Cu2NiSn (Fm-3m, cubic) by optB88-vdW => formation energy 0.06 eV per atom; vs measured: Cu2NiSn (alloy, Fm-3m): formation enthalpy = -56.39 kJ/mol (298 K, tin solution drop calorimetry)
Al2N5Sc3 (Immm, orthorhombic) by PBE (remark: doubtful) => m_e* 0.35 m0